First-principles data

r²SCAN run on tetragonal Sc₂CoAl₄Si₂ in I4/mmm, no. 139 finished: volume = 16 Å³ per atom
PBEsol run on LaRhP in P63/mmc finished: volume = 20 Å³ per atom
r²SCAN run on HgTe in Pnma finished: volume = 35 Å³ per atom [observed: HgTe (F-43m): volume = 33.50 Å³/atom (diffraction)]
PBE run on MgBeSiO4 in I-4 finished: volume = 11 Å³ per atom
PBE run on LiTi5Sn3 in P-62m finished: volume = 18 Å³ per atom
PBE run on cubic FePBr₈ in F4̄3m, no. 216 finished: volume = 45 Å³ per atom
r²SCAN run on monoclinic Cs₇Ba₂Ni in C2/m, no. 12, no spin finished: volume = 95 Å³ per atom
PBE run on tetragonal RhPd₃Pt₄ in I4/mmm, no. 139 finished: volume = 15 Å³ per atom
r²SCAN+rVV10 run on Ti6Fe2Zn in I4/mmm finished: volume = 15 Å³ per atom
r²SCAN run on K3SbS4 in I-43m finished: volume = 29 Å³ per atom [observed: K3SbS4 (Cmc21): volume = 29.12 Å³/atom (diffraction)]
r²SCAN run on Zr6RuZn2 in P-62c finished: volume = 20 Å³ per atom
PBE run on rhombohedral Na₃MoO₃F₃ in R3, no. 146 finished: volume = 14 Å³ per atom [observed: volume = 13.31 Å³/atom (diffraction)]
r²SCAN run on orthorhombic Sr₄MnO₅ in Pmmm, no. 47 finished: volume = 16 Å³ per atom
r²SCAN+U run on cubic Cs₂AgFeF₆ in Fm3̄m, no. 225 finished: volume = 17 Å³ per atom
PBE run on tetragonal YPt₄Zn₈ in I4/mmm, no. 139 finished: volume = 16 Å³ per atom
PBE run on Ti3Fe10Si7 in I4/mmm finished: volume = 11 Å³ per atom
PBE run on tetragonal Nb₂Os₅SnB₂ in P4/mbm, no. 127 finished: volume = 14 Å³ per atom
PBE run on monoclinic LiSiBO₄ in Pc, no. 7 finished: volume = 10 Å³ per atom [observed: LiSiBO4 (I-4): volume = 9.29 Å³/atom (diffraction)]
r²SCAN+rVV10 run on triclinic NbSe₂Cl₂ in P1̄, no. 2 finished: volume = 24 Å³ per atom [observed: volume = 23.68 Å³/atom (diffraction)]
r²SCAN+U run on hexagonal CsFeF₄ in P6̄2m, no. 189 finished: volume = 18 Å³ per atom
r²SCAN run on cubic PbIr₂S₄ in Fd3̄m, no. 227 finished: volume = 21 Å³ per atom
r²SCAN run on rhombohedral KMgP₃O₉ in R3, no. 146 finished: volume = 15 Å³ per atom [observed: KMgP3O9 (P-6c2): volume = 13.19 Å³/atom (diffraction)]
r²SCAN run on BaCaAu2Ge2 in P-3m1 finished: volume = 25 Å³ per atom
r²SCAN run on cubic Li₂Eu₂Be₃F₁₂ in P2₁3, no. 198 finished: volume = 11 Å³ per atom
r²SCAN+rVV10 run on 3R-tungsten diselenide finished: volume = 21 Å³ per atom [observed: WSe2 (P63/mmc): volume = 20.15 Å³/atom (diffraction)]
r²SCAN run on tetragonal Yb₇Pb₃H₂ in I4/mmm, no. 139 finished: volume = 25 Å³ per atom
r²SCAN+U run on orthorhombic Zn₂FeO₃ in Cmc2₁, no. 36 finished: volume = 12 Å³ per atom
r²SCAN run on tetragonal Gd₂OsIn₈ in P4/mmm, no. 123 finished: volume = 24 Å³ per atom
PBEsol run on Tl3SnF5 in I4 finished: volume = 21 Å³ per atom
PBE run on hexagonal Li₂ZnB₂ in P6̄m2, no. 187 finished: volume = 12 Å³ per atom
PBE run on hexagonal Os₈IrB in P6̄m2, no. 187 finished: volume = 14 Å³ per atom
r²SCAN+rVV10 run on monoclinic Li₃RuO₄ in P2/c, no. 13 finished: volume = 9 Å³ per atom [observed: volume = 8.96 Å³/atom (293 K, diffraction)]